When H4MnO2Cl2 (C2/m) is measured, the volume is 13.22 Å³/atom (diffraction). Within r²SCAN+D3(BJ), H4MnO2Cl2 in C2/m (remark: not the ground state) is found to have a cell volume per atom of 12.5 Å^3/atom. Zinc replacing aluminum in fluorite-type platinum dialuminide in Fm3̄m (1 of 16 replaced) was studied in PBEsol, where its substitution energy equals 0.86 eV. NbW₃Co₈ in P4̄m2 was studied in PBEsol, where its DOS within ~0.4 eV of EF equals 1.543 states/eV per atom, its spin polarization near EF equals -7.15 %, its largest atomic spin magnetic moment equals 0.271 Bohr magnetons and its mixing energy relative to NbCo₂ and WCo₂ in the Fd3̄m structure equals 5.566 meV per atom. Within SG4, the Pd₇In (100) surface in I4/mmm (7.8 Å thick film) (remark: doubtful: it includes the strain energy of another functional's geometry) is found to have a γ_surf of 1.80 J m-2. Within PBEsol, the (100) surface of Ta6Nb5 in C2/m (5.9 Å film) is found to have a DOS within ~0.2 eV of EF of 1.320 states/eV per atom. Within PBEsol, NiAuBi₃ in P2₁/m is found to have a K0 of 61 GPa. Within LDA, Sc₂GeN in P6₃/mmc (remark: doubtful: it includes the strain energy of another functional's geometry) is found to have a formation energy per atom of -1.70 eV per atom. Within CHGNet 0.3.0 (machine-learned potential), the scheelite-type calcium molybdate (001) surface in I4₁/a (5.7 Å thick film) is found to have a γ_surf of 0.27 J m-2. Within MACE-MPA-0 (machine-learned potential), BaAu4As2 in C2/m is found to have a formation energy per atom of -0.33 eV per atom. Au₂Ag₂GaSn₇ in P1 (dopant pair: middle) was studied in rev-vdW-DF2 (remark: doubtful: it includes the strain energy of another functional's geometry), where its pair interaction energy (negative = attractive) equals -0.031 eV. Within PBEsol, Na₂AgCl₃ in I4/mmm is found to have a directional harmonic mean hole mass ⟨1/mh*⟩⁻¹ of 0.685 m0, a GH of 13.70 GPa, a Hill-averaged Young's modulus of 36.36 GPa, a c11 of 51.59 GPa and a c12 of 31.41 GPa. Within HISS, the Ti₂PtNiAl₂ (112̄0) surface in P6̄m2 (4.3 Å thick film) is found to have a DOS within ~0.2 eV of EF of 0.709 states/eV per atom.